Calculated properties

crystal  symmetry  functional  magnetic polarization J (spin only) [T]  expt.
VCrRuGa  F4̄3m, No. 216  r2SCAN with spin–orbit coupling  0.43  -
Sc₂Co₃Si  R3̄m, No. 166  r2SCAN with spin–orbit coupling  0.38  -
Co10B3Sb  Fm-3m  r2SCAN with spin–orbit coupling  0.86  -
ScFe₂Ge₂  I4/mmm, No. 139  r2SCAN with spin–orbit coupling  0.79  -
MoNi₄Pd  F4̄3m, No. 216  r2SCAN with spin–orbit coupling  0.19  -
Ba₈EuB₆N₁₂  Pm3̄m, No. 221  r2SCAN with spin–orbit coupling  0.16  -
Rb₃GdV₂O₈  P3̄m1, No. 164  r2SCAN with spin–orbit coupling  0.33  -
Ni3CuN  Pm-3m  r2SCAN with spin–orbit coupling  0.26  -
FeNi2  Cm  r2SCAN with spin–orbit coupling  1.52  FeNi2 (alloy, Fm-3m): saturation moment per atom = 1.444 μB (2 K, SQUID)
Fe3Al  Pm-3n  r2SCAN with spin–orbit coupling  1.74  Fe3Al (Fm-3m): saturation magnetisation = 1.4 T
Zr2MnFe  Fm-3m  r2SCAN with spin–orbit coupling  0.64  -
Fe₂Ga  P6̄2m, No. 189  r2SCAN with spin–orbit coupling  1.62  -
TiFe4Al  F-43m  r2SCAN with spin–orbit coupling  1.08  -
CuMnAsS4  Imma  r2SCAN with spin–orbit coupling  0.28  -
Hf₂FeCo  Fm3̄m, No. 225  r2SCAN with spin–orbit coupling  0.21  -
VCrFeSi  F4̄3m, No. 216  r2SCAN with spin–orbit coupling  0.26  -
elpasolite Rb₂NaCrF₆  -  r2SCAN with spin–orbit coupling  0.24  -
FeCu₄Zn₅  P4/mmm, No. 123  r2SCAN with spin–orbit coupling  0.25  -
eta-carbide W₄Co₂C  -  r2SCAN with spin–orbit coupling  0.24  -
CrFeAs  F-43m  r2SCAN with spin–orbit coupling  0.26  -
HfCo₄Ir  F4̄3m, No. 216  r2SCAN with spin–orbit coupling  1.10  -
ZrVO₄  I4₁/a, No. 88  r2SCAN with spin–orbit coupling  0.18  -
V₄OF₁₁  C2, No. 5  r2SCAN with spin–orbit coupling  0.41  -
manganese monogermanide (MnGe)  P6/mmm, No. 191  r2SCAN with spin–orbit coupling  0.85  MnGe (B20, P213): saturation moment per atom = 0.95 μB (in a saturating field, 5 K, approximate; field-induced technical saturation above about 13 T, helimagnet, magnetization curves)